Computed values

β-gallium(II) sulfide [P63/mmc] by r2SCAN+rVV10 -> shear elastic modulus 23 GPa, E-modulus 56 GPa
Rh-Cd-Sn compound RhCdSn [F-43m] by r2SCAN -> net magnetization 0.0 μB per atom
antimony pentoxide [C2/c], non-spin-polarized by r2SCAN -> volume 12 Å3/atom [measured: Sb2O5 (C2/c): volume = 11.37 Å³/atom (diffraction)]
PaCo2Si2 (protactinium cobalt silicide) [I4/mmm] by r2SCAN -> formation enthalpy -0.7 eV atom⁻¹
Nb-Cu-Zn-Al compound Nb2CuZn2Al [Cmcm] by r2SCAN -> shear elastic modulus 98 GPa, E-modulus 245 GPa
Co-Be compound CoBe [Pm-3m] by r2SCAN, from the Fermi surface -> directionally averaged Drude plasma energy 7.27 eV
Ti2GeO6 [P321] by r2SCAN -> shear elastic modulus 108 GPa, E-modulus 279 GPa
OsAsP [P21/c] by r2SCAN -> formation enthalpy -0.4 eV atom⁻¹